Crystal	Space group	Method	Elastic constant C33 [GPa]	Elastic constant C44 [GPa]	Elastic constant C66 [GPa]	expt.
gray tin (elemental tin)	-	vdW-DF3-opt2	57.0	25.8	25.8	C44 = 36.2 GPa (inelastic neutron scattering)
pyrite FeS2	Pa-3	revPBE+D3	454	125	125	C44 = 108.8 GPa (pyrite, single crystal, 298 K)
α-silver gallate	R3̄m, #166	vdW-DF2	333	17.7	59.2	-
barium manganese tetrafluoride	Cmc2₁, #36	rVV10	62.0	18.3	22.4	-